DFT results

intermetallic Co$_3$Pt$_2$Ni$_3$ [Pmmm, No. 47] by r2SCAN (remark: doubtful: it includes the strain energy of another functional's geometry) => heat of formation -0.10 eV atom⁻¹
ordered PbS$_{0.5}$Se$_{0.5}$(010) slab [C2/m, No. 12], 8.4 Å thin film by PBEsol => ionization energy 4.51 eV
CuAu-type BiLi(110) slab, 7.1 Å thin film by r2SCAN => average DOS within approximately ±0.2 eV of the Fermi level 0.508 states/eV per atom
tantalum niobium nitride (TaNb$_5$N$_6$) [R32, No. 155], Bi$_{Nb}$ defect (site 1 of 3), with 20% bismuth by revPBE => average DOS within approximately ±0.4 eV of the Fermi level 0.327 states/eV per atom
ordered W$_{0.25}$Mo$_{0.75}$N [P$\bar{3}$m1, No. 164], Va$_{N}$ (q = 0) defect (next to 3 Mo and 3 W), relative to the pure elements, supercell of 32 atoms by PBE (remark: doubtful: it includes the strain energy of another functional's geometry) => E$_{form}$ 1.11 eV
ScSbSeTe$_2$, Se$_{Sb}$ (q = 0) defect in a sheet, relative to the pure elements, supercell of 35 atoms by PBE (remark: doubtful: it includes the strain energy of another functional's geometry) => E$_{form}$ 0.84 eV
ZrNCl [R-3m], O substituting for Cl, 1 in 8 by PBE+D3(BJ) (remark: doubtful) => total spin magnetic moment of the cell 0.158 μB, largest single-site spin moment (m$_{max}$) 0.028 μB
HgGeSe$_2$ [Pmn2$_1$, No. 31] by PBE (remark: doubtful: it relaxed to a cell whose proportions differ from the given one's by over 8%) => lowest zone-center optical phonon frequency (negative if imaginary) 26.68 1/cm
wurtzite CdSe by Stillinger-Weber (force field) => volume per atom 27.7 A^3/atom; vs experiment: volume 28.05 Å³/atom (diffraction)
SnCs$_2$Cl$_2$I$_4$ [I4/mmm, No. 139] by PBEsol => density ρ 4.468 g cm⁻³, nearest-neighbor distance averaged over all atoms 2.977 Å, a-axis lattice constant 8.039 Å, c-axis lattice parameter 11.08 Å, ⟨d$_{NN}$⟩ for Cl 2.482 Å
ordered In$_{0.5}$Al$_{0.5}$N [P3m1, No. 156], N$_{i}$ (q = 0) defect, +1.5% biaxial strain in the (0001) plane of the ordered structure, 36-atom supercell by HSE03 (remark: doubtful) => calculated maximum bandgap in the neighbourhood of the Fermi energy 0.556 eV; vs experiment: In0.5Al0.5N (alloy, wurtzite, P63mc): optical gap 2.56 eV (film, sputtered on sapphire, degenerate n-type 10^20-10^21 cm-3, Burstein-Moss shifted)
Sc2InN3 [P-3m1] by PBE => a-axis lattice constant 3.249 Å, c-axis lattice parameter 7.856 Å
Hf$_2$CrCN$_2$(11$\bar{2}$0) slab [P3m1, No. 156], 9.5 Å thin film by PET-OMat-S (machine-learned potential) => γ$_{surf}$ 2.53 J m⁻²
ordered GaSe$_{0.75}$S$_{0.25}$ [P3m1, No. 156], Zn$_{Ga}$ defect (site 3 of 4), 1 in every 16 substituted by LDA (remark: doubtful: it includes the strain energy of another functional's geometry) => substitution energy 0.63 eV
niobium lead sulfide (NbPbS$_2$) [P6$_3$/mmc, No. 194] by r2SCAN (remark: doubtful) => average DOS within approximately ±0.4 eV of the Fermi level 0.324 states/eV per atom
HfZrBr8 [P2] by r2SCAN+D3(BJ) (remark: doubtful) => electron band mass 5.50 mₑ